Calculated properties

[DFT-HSE06] LiMg6Zn2ScO10 in C2/m: calculated band gap Eg = 5.5 eV
[DFT-HSE06] NbSBr in R3m: calculated Eg (direct) = 1.20 eV
[DFT-r2SCAN] SmNi₄Sb in Cmmm: density ρ = 9.21 g/cc, energy relative to the most stable decomposition products = 97 meV atom⁻¹, Fermi-level density of states = 0.73 per eV per atom
[a fit to the RPA's screening (on r²SCAN's bands)] CaYOF₃ in P4/nmm: screening parameter μ = 1.45 Å⁻¹
[r²SCAN+rVV10] CrTiO₅(021) surface in C2/c, spin-paired calculation: surface energy per unit area = 0.6 J m-2
[DFT-PBE] RbPd₅(101̄0) surface in P6/mmm, alternative slab cut: surface energy per unit area = 0.8 J m-2
[band alignment in G0W0 (on r²SCAN's bands)] InGeAsO₆(112̄0) surface in P312: IP (G0W0) = 9.98 eV, depth of the G0W0 conduction band minimum below the vacuum level at the most stable surface = 5.41 eV
[r²SCAN+rVV10] Ba₂LaPt₂(0001) surface in P3̄m1: work function Φ = 2.6 eV
[DFT-r2SCAN] CsNi2Sb2 in I4/mmm, (001) surface, no spin: surface energy per unit area = 0.3 J m-2
[DFT-r2SCAN] PbSb2O6-type strontium metaantimonate: total magnetic moment per atom = 0.0 μB/atom
[DFT-r2SCAN] AlTaO₄ (aluminum tantalate) in C2/m: E_f = -3.2 eV per atom
[r²SCAN+D4] Sc₂CBr₂ in R3̄m: density ρ = 4.34 g/cc
[DFT-PBE] HfW in Pm-3m: calculated band gap Eg = 0.0 eV
[r²SCAN+D4] BiAsO₄ (bismuth arsenate) in I4₁/amd, (100) surface: surface energy per unit area = 0.5 J m-2
[HSE (33% exact exchange) with Kumagai-Oba correction] crystal of ZnTe grown at anion share 0.35 and a temperature of 450 °C, with phosphorus doping of 10^17.65 per cm³: acceptor depth = 0.0447 eV
[r²SCAN+rVV10] RbCoS₂(101̄7) surface in R3̄m, spin-paired calculation: surface energy per unit area = 0.5 J m-2
[DFT-HSE06] KCaP in Pnma: calculated band gap Eg = 2.7 eV
[learned potential, on a structure that it relaxed and DFT didn't] Ho2NiPd2Sb2 in P-4m2, (001) surface: ΔE_C* (MLFF energy and relaxation, not DFT-relaxed) = 3.35 eV, CH₃ adsorption energy E_ads by machine-learned force field (MLFF-optimised geometry, not re-optimised with DFT) = 0.31 eV, C adsorption energy minus CH₃ adsorption energy from a machine-learned potential (geometry optimised with that potential, not DFT) = 3.04 eV
[r²SCAN] Sc-first Zr₃Si₅/Si interface with 1/3 Ga in plane 2 and a doping concentration of 3 × 10²⁰ cm⁻³: electron Schottky barrier = 0.457 eV, Fermi-level penetration into the slab's own bands = 0.00 eV, log10 specific contact resistivity, p-type = -8.83 Ω cm²
[DFT-HSE06] KTaO3 in Pm-3m: calculated Eg (direct) = 4.23 eV [observed: smallest direct gap 4.35 eV (single crystal, spectroscopic ellipsometry)]
[DFT-r2SCAN] NdMg₂Ru in Cmcm: E_f = -0.1 eV per atom
[r²SCAN+rVV10] Th2AuSi3 in Imm2, (110) surface: surface energy per unit area = 1.5 J m-2
[DFT-PBE] CsCl-type thorium monotelluride: density ρ = 10.44 g/cc, energy relative to the most stable decomposition products = -102 meV atom⁻¹, E_coh = 5.44 eV per atom, Fermi-level density of states = 0.49 per eV per atom [observed: density 10.61 g/cm³ (CsCl type, X-ray density)]
[DFT-r2SCAN] NpIr₂Si₂ in I4/mmm: atomic volume = 17 Å3/atom